Computed values

When ScRhAu$_{2}$ (P4/mmm) is calculated with HSE06 hybrid DFT (remark: without LO-TO splitting), the highest-frequency Γ mode without LO–TO splitting is 222 1/cm. When molybdenum diphosphide (MoP$_{2}$) (C2/m) is calculated with SevenNet-l3i5 (machine-learned potential) (remark: without LO-TO splitting), the highest-frequency Γ mode without LO–TO splitting is 410 1/cm. We ran PET-MAD-S 1.6+D3(BJ) (machine-learned potential) on 1T-hafnium(IV) selenide (P$\bar{3}$m1) (+1.6% uniaxial strain along [1-100], other dimensions held) (remark: without LO-TO splitting) and found that its highest-frequency Γ mode without LO–TO splitting is 226 1/cm. We ran r2SCAN+D3(BJ) on tetragonal potassium azide (remark: without LO-TO splitting) and found that its highest-frequency Γ mode without LO–TO splitting is 2113 1/cm. Experimentally, it has a highest zone-centre phonon of 2002 cm⁻¹ (infrared). We ran PET-OMat-S (machine-learned potential) on ordered Mg$_{0.25}$Zn$_{0.75}$S$_{0.5}$Te$_{0.5}$ (C2) (+1.6% uniaxial strain along [100], other dimensions held) (remark: without LO-TO splitting) and found that its highest-frequency Γ mode without LO–TO splitting is 326 1/cm. We ran HSE06+D3 on 3R-indium(II) selenide (+1.12% shear strain between [1-100] and [11-20]) (remark: without LO-TO splitting) and found that its highest-frequency Γ mode without LO–TO splitting is 230 1/cm. Experiment gives unstrained InSe (gamma (layered), R3m) a highest zone-centre phonon of 227 cm⁻¹ (Raman). When ordered In$_{0.8}$Ga$_{0.2}$P (I$\bar{4}$) is calculated with rev-vdW-DF2 (remark: without LO-TO splitting), the highest-frequency Γ mode without LO–TO splitting is 337 1/cm. We ran PET-OMat-S (machine-learned potential) on ordered RhSn$_{1.5}$Ge$_{0.5}$ (Fmm2) (on the lattice of Rh2InSn3) (remark: without LO-TO splitting) and found that its highest-frequency Γ mode without LO–TO splitting is 212 1/cm. We ran PET-MAD-S 1.6 (machine-learned potential) on MgCuAl (I4mm) (remark: without LO-TO splitting) and found that its highest-frequency Γ mode without LO–TO splitting is 300 1/cm. We ran DFT (PBEsol) on V3CN2 (Amm2) (remark: without LO-TO splitting) and found that its highest-frequency Γ mode without LO–TO splitting is 744 1/cm. We ran r2SCAN meta-GGA on In4GaAs5 (Imm2) (remark: without LO-TO splitting) and found that its highest-frequency Γ mode without LO–TO splitting is 245 1/cm. In the lab, In0.8Ga0.2As (alloy, F-43m) shows a highest zone-centre phonon of 250 cm⁻¹ (far-infrared reflectivity). We ran HSE06 hybrid DFT on YAu$_{5}$ (F$\bar{4}$3m) (remark: without LO-TO splitting) and found that its highest-frequency Γ mode without LO–TO splitting is 226 1/cm. We ran HSE06 hybrid DFT on ordered In$_{0.25}$Al$_{0.75}$P$_{0.25}$Sb$_{0.75}$ (Pmm2) (remark: without LO-TO splitting) and found that its highest-frequency Γ mode without LO–TO splitting is 378 1/cm. We ran PET-MAD-S 1.6 (machine-learned potential) on In$_{4}$Ga$_{2}$As$_{3}$Sb$_{3}$ (P3m1) (remark: without LO-TO splitting) and found that its highest-frequency Γ mode without LO–TO splitting is 250 1/cm. We ran vdW-DF2 on hafnium(IV) sulfide (HfS$_{2}$) (R$\bar{3}$m) (at 0.5 GPa) (remark: without LO-TO splitting) and found that its highest-frequency Γ mode without LO–TO splitting is 316 1/cm. As measured, HfS2 (P-3m1) at ambient pressure has a highest zone-centre phonon of 338 cm⁻¹ (Raman at room temperature). We ran PET-OMAD-S (machine-learned potential) on VWTiRu (F-43m) (remark: without LO-TO splitting) and found that its highest-frequency Γ mode without LO–TO splitting is 296 1/cm.